HfSnS2Se2, sheet, +1% uniaxial strain along a shortest lattice vector by PBE → unit-cell edge length a 3.757 angstrom, unit-cell parameter b 6.587 angstrom, mean nearest-neighbor separation 2.595 angstrom, separation of the outermost nuclei along the surface normal 3.080 angstrom, shortest Sn nearest-neighbour distance 2.631 angstrom, longest center-to-vertex distance in the Sn coordination polyhedron 2.793 angstrom
Ba3HfPb2O9 [P4/mmm], at 3 GPa by PBEsol → V/N 14.9 A^3/atom
rhombohedral calcium metasilicate (CaSiO3) [R-3c] by rigid-ion Morse (force field) (remark: doubtful) → V/N 9.7 A^3/atom [experimental value: CaSiO3 (P-1): volume 13.36 Å³/atom (diffraction)]
MnFe2Co2Ni7 [Pmmm], -1% biaxial strain in the (001) plane by PBE → mean density of states in a window of roughly ±0.4 eV centred on E_F 0.881 states/eV per atom, spin polarization P close to the Fermi level -36.20 %, highest spin moment of any atom 3.175 Bohr magnetons, E(ε) − E(0) 1.657 meV per atom, mean in-plane stress σ_∥ (positive = tensile) -2.385 GPa
TiMoSi4 [Amm2], +0.8% uniaxial strain along [100] by PBEsol → unit-cell edge length a 3.602 angstrom, unit-cell parameter b 3.445 angstrom, cell length c 13.38 angstrom, mass density 5.122 g/cc, mean nearest-neighbor separation 2.494 angstrom, shortest Si nearest-neighbour distance 2.420 angstrom
cubic perovskite cesium cadmium bromide by LDA → Poisson's ratio (Voigt–Reuss–Hill average) 0.300, longitudinal sound speed in the polycrystalline material 3.296 km s⁻¹, shear sound speed (polycrystalline) 1.762 km s⁻¹, elastic Debye temperature θ_D 184.7 K
B2 MgAu by PBEsol → formation enthalpy -0.62 eV atom⁻¹
hexagonal Mn2SbPb [P-6m2] by PBEsol → magnetic moment 1.61 μB/atom
trigonal Si7C [P3m1], [11-20] axis strained uniaxially by -0.8% by PBE → unit-cell edge length a 3.678 angstrom, cell length c 12.23 angstrom, mass density 2.432 g/cc, mean nearest-neighbor separation 2.186 angstrom, shortest C nearest-neighbour distance 1.918 angstrom, longest center-to-vertex distance in the C coordination polyhedron 1.918 angstrom
Na2LiMnF6 [Fm-3m] by PBEsol → formation enthalpy -2.64 eV atom⁻¹
orthorhombic Sc2GeSi [Amm2], (001) in-plane biaxial strain of +0.5% by PBEsol → unit-cell edge length a 3.705 angstrom, unit-cell parameter b 3.984 angstrom, cell length c 9.898 angstrom, mass density 4.333 g/cc, mean nearest-neighbor separation 2.626 angstrom, shortest Sc nearest-neighbour distance 2.727 angstrom
tetragonal Mo8N5 [P-4m2] by PBEsol → formation enthalpy -0.43 eV atom⁻¹
Li2Mg3As2Te [P4/mmm] by PBEsol (remark: doubtful: it includes the strain energy of another functional's geometry) → formation enthalpy -0.58 eV atom⁻¹
CaH2O2, isolated sheet by PBEsol+D3(BJ) → CBM effective mass 0.63 m_e
NiAs-type chromium(II) selenide, sheared by +5.4% between the [1-100] and [0001] axes by PBE (remark: not the ground state) → mean nearest-neighbor separation 2.605 angstrom, shortest Se nearest-neighbour distance 2.598 angstrom, longest center-to-vertex distance in the Se coordination polyhedron 2.736 angstrom
orthorhombic ZrWO5 [Pmn2_1] by PBEsol → V/N 14.3 A^3/atom